Simulation summary

Calculations on silicon carbide (space group Cm) with non-SCC DFTB (tight binding) (remark: doubtful: it relaxed to a cell whose proportions differ from the given one's by over 8%) yield a volume of 11.8 Å³ per atom. Experimentally, SiC (R3m) has a volume of 10.36 Å³/atom (diffraction).
With PET-MAD-S 1.6 (machine-learned potential), we obtain for Zr6NiZn (space group Pm-3) (uniaxially strained by -0.8% along [111]) a volume of 20.1 Å³ per atom.
Calculations on antimony telluride (space group R-3m) (under 1 GPa) with PBE+D3(BJ) yield a volume of 30.8 Å³ per atom. In the lab, Sb2Te3 (R-3m) at ambient pressure shows a volume of 31.24 Å³/atom (diffraction).
Calculations on Ga3SbN4 (space group Cm) with DFT (PBEsol) yield a volume of 12.7 Å³ per atom.
Calculations on Pd (space group Fm-3m) with DFT (PBE) yield a volume of 15.3 Å³ per atom. In the lab, it shows a volume of 14.75 Å³/atom (diffraction).
With DFT-LDA, we obtain for Mo3NbSe8 (space group Pmm2) a volume of 19.7 Å³ per atom.
With optB88-vdW, we obtain for Sn2S3Se (space group P3m1) (at 4 GPa) a volume of 22.3 Å³ per atom.
Calculations on Co2PdNi4 (space group R-3m) ((0001) plane strained biaxially by +2.4%) with DFT (PBE) yield a volume of 12.0 Å³ per atom.
Calculations on palladium diselenide (space group Pa-3) ((111) plane strained biaxially by -1%) with DFT (PBE) yield a volume of 20.4 Å³ per atom. Measurements on unstrained PdSe2 (Pbca) find a volume of 21.20 Å³/atom (diffraction).
Calculations on In2GaBi3 (space group C222) ((100) plane strained biaxially by +0.8%) with DFT (PBEsol) yield a volume of 28.3 Å³ per atom.
With DFT-LDA, we obtain for ruthenium (under 5 GPa) a volume of 13.0 Å³ per atom. As measured, Ru (P63/mmc) at ambient pressure has a volume of 13.55 Å³/atom (diffraction).
With SevenNet-0+D3(BJ) (machine-learned potential), we obtain for LaPb2NbO6 (space group Amm2) a volume of 17.8 Å³ per atom.
Calculations on alpha-bismuth ((0001) plane strained biaxially by -0.5%) with vdW-DF yield a volume of 40.9 Å³ per atom. In experiments on unstrained Bi (R-3m), the volume is 35.38 Å³/atom (diffraction).
With DFT (PBEsol), we obtain for orthorhombic tridymite (silica) (space group C2221) (uniaxially strained by +1.5% along [010]) a volume of 15.6 Å³ per atom. When unstrained SiO2 (C2221) is measured, the volume is 15.08 Å³/atom (diffraction).
With DFT (PBE), we obtain for zincblende magnesium oxide a volume of 12.6 Å³ per atom. Measurements on MgO (Fm-3m) find a volume of 9.28 Å³/atom (77 K, diffraction).
With DFT (PBEsol), we obtain for Ba2SnTiO6 (space group P4/mmm) a volume of 13.3 Å³ per atom.
Calculations on Hf4CN3 (space group Cmmm) (uniaxially strained by -3% along [100]) with PET-MAD-S 1.6 (machine-learned potential) yield a volume of 11.7 Å³ per atom.
With r²SCAN+rVV10, we obtain for Pb4SSe3 (space group Pmm2) (initialized in orthorhombic Pmm2) a volume of 28.4 Å³ per atom.
With PET-OMAD-S+D3(BJ) (machine-learned potential), we obtain for BiAsSb6Se12 (space group Pm) ((001) plane strained biaxially by +1%) a volume of 24.8 Å³ per atom.
Calculations on NiCuIn (space group P63/mmc) with DFT (PBE) yield a volume of 14.7 Å³ per atom.
With DFT (PBE), we obtain for iron monoantimonide (space group P63/mmc) (without spin polarization) a volume of 17.1 Å³ per atom.
Calculations on iodine pentoxide (space group P21/c) ((010) plane strained biaxially by -1.5%) with r2SCAN meta-GGA yield a volume of 15.4 Å³ per atom.
With vdW-DF2, we obtain for B1 indium nitride a volume of 14.6 Å³ per atom. In the lab, InN (P63mc) shows a volume of 15.39 Å³/atom (diffraction).
With DFT (PBEsol), we obtain for Hf4O7Te (space group Pmm2) a volume of 13.9 Å³ per atom.
With optB88-vdW, we obtain for ZrPtS4 (space group C2/m) (+0.75% biaxial strain in the (100) plane) a volume of 21.2 Å³ per atom.
Calculations on Mn2Cu3Ni3 (space group P4mm) with PET-OMat-S (machine-learned potential) yield a volume of 11.8 Å³ per atom.
Calculations on Sc6InAlN8 (space group P-42m) with DFT (PBEsol) yield a volume of 13.9 Å³ per atom.
With SevenNet-0 (machine-learned potential), we obtain for niccolite (nickel arsenide) ((0001) plane strained biaxially by -0.8%) a volume of 14.3 Å³ per atom. As measured, unstrained NiAs (P63/mmc) has a volume of 14.07 Å³/atom (diffraction).
With PBE+D3(BJ), we obtain for chalcopyrite copper gallium diselenide (space group I-42d) (uniaxially strained by +0.5% along [001]) a volume of 21.8 Å³ per atom. In experiments on unstrained CuGaSe2 (I-42d), the volume is 21.76 Å³/atom (293 K, diffraction).
Calculations on rocksalt silver bromide with MACE-MPA-0+D3(BJ) (machine-learned potential) yield a volume of 23.7 Å³ per atom. Experiment gives it a volume of 24.04 Å³/atom (diffraction).
With DFT-LDA, we obtain for PbSi2C2Sn (space group Imm2) (at 3 GPa) a volume of 16.9 Å³ per atom.
Calculations on In3GaN4 (space group Pm) ((001) plane strained biaxially by -1.5%) with DFT (PBE) yield a volume of 14.7 Å³ per atom.